{"formula": "Ca2PbO4", "sg": "Pbam", "xc": "RPBE", "volume [Å³/atom]": 15, "experiment": "volume 13.73 Å³/atom (diffraction)"}
{"formula": "Al3InP2As2", "sg": "Pmm2", "case": "+1.5% (010) biaxial strain", "xc": "DFT-PBEsol", "remark": "without LO-TO splitting", "highest zone-center phonon [cm-1]": 418}
{"formula": "Bi6S2Se3Te4", "sg": "Cm", "xc": "PET-OMat-S+D3(BJ) (machine-learned potential)", "formation energy [eV/atom]": -0.3}
{"formula": "TiVSi2", "sg": "Cmmm", "xc": "MACE-MPA-0 (machine-learned potential)", "volume [Å³/atom]": 14}
{"formula": "ordered Sn0.5Si0.5O2", "sg": "P63", "xc": "DFT-PBE", "lattice constant a [Å]": 5.391, "lattice constant c [Å]": 9.447, "density [g/cm³]": 2.944, "mean distance to the nearest neighbour [Å]": 1.681}
{"formula": "CuAg2Co5", "sg": "P3m1", "xc": "DFT (LDA)", "formation energy [eV/atom]": 0.3}
{"formula": "In2AsPO8", "sg": "C2", "xc": "DFT-PBEsol", "computed smallest direct gap [eV]": 2.355}
{"formula": "Ru3Ta", "sg": "Pm-3m", "case": "uniaxially strained by +1% along [110]", "xc": "LAK", "density of states within about 0.2 eV of the Fermi level [states/eV per atom]": 1.109, "mean Fermi velocity [10⁵ m/s]": 4.790}
{"formula": "TiAlCaLaO6", "sg": "F-43m", "xc": "DFT-PBEsol", "density [g/cm³]": 5.291, "mean distance to the nearest neighbour [Å]": 2.042, "lattice constant a [Å]": 7.601, "mean distance from the Ca site to its 12 nearest neighbours [Å]": 2.688}
{"formula": "MoWSe2Te2", "sg": "P3m1", "case": "uniaxially strained by -1.6% along [1-100]", "xc": "PBE+D3(BJ)", "energy relative to the unstrained cell [meV/atom]": 2.871, "uniaxial stress, positive in tension [GPa]": -2.643}
{"formula": "ZnAgZrC2", "sg": "I-4m2", "xc": "MACE-MPA-0 (machine-learned potential)", "volume [Å³/atom]": 19}
{"formula": "MgZn3O4", "sg": "R3m", "xc": "DFT-PBEsol", "remark": "without LO-TO splitting", "highest zone-center phonon [cm-1]": 596}
{"formula": "ZrCu2MgO4", "sg": "P-6m2", "xc": "PET-OMat-S (machine-learned potential)", "remark": "without LO-TO splitting", "highest zone-center phonon [cm-1]": 521}
{"formula": "Ba2LaAg5S6", "sg": "C2/m", "case": "+2.4% biaxial strain in the (001) plane, other dimensions held", "xc": "HSE06@PBE", "computed band gap [eV]": 2.5}
{"formula": "2H-MnBaO3", "sg": "P63/mmc", "case": "FM ordering", "xc": "DFT-PBE", "formation energy [eV/atom]": -2.3}
{"formula": "Cu2GaScO4", "sg": "P-3m1", "case": "on the lattice of Cu2GaAlO4", "xc": "hybrid DFT (HSE06)", "computed smallest direct gap [eV]": 3.423}
{"formula": "PdLiPt3", "sg": "P21/m", "xc": "DFT (LDA)", "remark": "doubtful: it includes the strain energy of another functional's geometry", "energy relative to the P2/m order [meV/atom]": 22.88}
{"formula": "ordered Zr0.25Ti0.75Si", "sg": "P21/m", "case": "uniaxially strained by +2.25% along [010]", "xc": "DFT (r2SCAN)", "lattice constant a [Å]": 6.587, "lattice constant b [Å]": 3.759, "lattice constant c [Å]": 10.14, "density [g/cm³]": 4.592, "mean distance to the nearest neighbour [Å]": 2.520, "shortest distance from Zr to its first shell of neighbours [Å]": 2.647}
{"formula": "HfSSe", "sg": "P3m1", "case": "+1.5% (0001) biaxial strain", "xc": "DFT (LDA)", "remark": "without LO-TO splitting", "highest zone-center phonon [cm-1]": 296}
{"formula": "zinc-blende AlSb", "case": "+2% (001) biaxial strain", "xc": "HSE06@PBE", "computed smallest direct gap [eV]": 1.823, "experiment": "unstrained AlSb (F-43m): smallest direct gap 2.3 eV"}
{"formula": "TaW3", "sg": "P2/m", "xc": "PET-OMAD-S (machine-learned potential)", "formation energy [eV/atom]": -0.1}
{"formula": "Mn2HgTe3", "sg": "I-4m2", "xc": "DFT (r2SCAN)", "remark": "not the ground state; doubtful: it includes the strain energy of another functional's geometry", "formation energy [eV/atom]": -0.4}
{"formula": "MoW2NbSe8", "sg": "Imm2", "case": "+0.75% (010) biaxial strain", "xc": "PBE+D3(BJ)", "energy relative to the unstrained cell [meV/atom]": 1.374, "mean in-plane stress, positive in tension [GPa]": 1.585}
{"formula": "ordered W0.5Mo0.5N", "sg": "P-3m1", "case": "+2.4% (10-10) biaxial strain", "xc": "WC", "volume [Å³/atom]": 10}